First-principles data

* Bi1 Ho1 K2 S4 [P2/m]: HSE (remark: 4f levels left out) calculated direct band gap 3.00 eV
* LiUBr2Cl4 [C2]: r2SCAN+rVV10 calculated direct band gap 1.69 eV, calculated band gap including spin-orbit coupling 1.39 eV
* Br6 Mg1 Tl1 U1 [P-31c]: HSE calculated direct band gap 2.93 eV
* ordered Na0.375Li0.625Cl [R-3m]: HSE calculated direct band gap 7.14 eV, calculated band gap including spin-orbit coupling 7.10 eV
* Cs2 Pa3 Rb1 S8 [P1]: HSE calculated direct band gap 0.79 eV
* C14H11BrClNO [P-1]: r2SCAN+rVV10 calculated direct band gap 2.27 eV
* bismuth thiophosphate (BiPS4) [P2_1/c]: r2SCAN+rVV10 calculated direct band gap 2.27 eV, calculated band gap including spin-orbit coupling 1.84 eV
* Mn1 O6 Pa1 Ra2 [I4/mmm]: HSE calculated direct band gap 3.31 eV, calculated band gap including spin-orbit coupling 3.04 eV
* Cl7 Cs3 Ge1 [P4/mbm]: HSE calculated direct band gap 3.50 eV, calculated band gap including spin-orbit coupling 3.47 eV
* praseodymium diarsenide (PrAs2) [P2_1/c]: HSE (remark: 4f levels left out) calculated direct band gap 1.08 eV
* Ca6 Se5 Te1 [C2/m]: HSE calculated direct band gap 3.38 eV, calculated band gap including spin-orbit coupling 2.58 eV, calculated spin-orbit-corrected direct band-gap energy 3.24 eV
* Ba3 O9 Pu1 Ti2 [P-3m1]: HSE calculated direct band gap 3.21 eV
* C18H16Cl2N2O2 [P-1]: HSE calculated direct band gap 4.94 eV, calculated band gap including spin-orbit coupling 4.86 eV
* As2 O16 Rb4 U3 [P2_1/m]: HSE calculated direct band gap 4.00 eV, calculated band gap including spin-orbit coupling 3.57 eV, calculated spin-orbit-corrected direct band-gap energy 3.60 eV
* Ir1 O6 Sc1 Sr3 [R-3c]: HSE calculated direct band gap 3.92 eV, calculated band gap including spin-orbit coupling 3.82 eV, calculated spin-orbit-corrected direct band-gap energy 3.82 eV
* beta-SbO2 [C2/c]: HSE calculated direct band gap 3.58 eV, calculated band gap including spin-orbit coupling 3.50 eV, calculated spin-orbit-corrected direct band-gap energy 3.57 eV [measured: SbO2 (Pna21): band gap = 3.26 eV (powder, UV-vis absorption at room temperature)]
* Cu2 Mn2 Sb4 Sr3 [P-3m1]: r2SCAN+rVV10 calculated direct band gap 0.97 eV, calculated band gap including spin-orbit coupling 0.00 eV
* Mn1 O8 S2 Tl1 [P-1]: r2SCAN+U calculated direct band gap 1.50 eV, calculated band gap including spin-orbit coupling 1.47 eV
* Br2 F4 Re1 Tl2 [C2/m]: HSE calculated direct band gap 3.22 eV
* Al2 Be1 N4 Si1 [I-42m]: GW (G₀W₀@r2SCAN) calculated direct band gap 5.51 eV, quasiparticle weight at the valence band maximum 0.80, quasiparticle residue at the bottom of the conduction band 0.85
* phosphophyllite (Zn2Fe(PO4)2·4H2O): HSE calculated direct band gap 3.76 eV
* F8 Rb2 V3 [C2/m]: HSE calculated direct band gap 2.98 eV
* In1 N4 P1 Zn2 [Pmn2_1]: GW (G₀W₀@r2SCAN) calculated direct band gap 3.02 eV, quasiparticle weight at the valence band maximum 0.78, quasiparticle residue at the bottom of the conduction band 0.82, calculated band gap including spin-orbit coupling 2.98 eV, calculated spin-orbit-corrected direct band-gap energy 3.02 eV
* B3 La1 Ni1 O7 [Cmme]: HSE calculated direct band gap 5.17 eV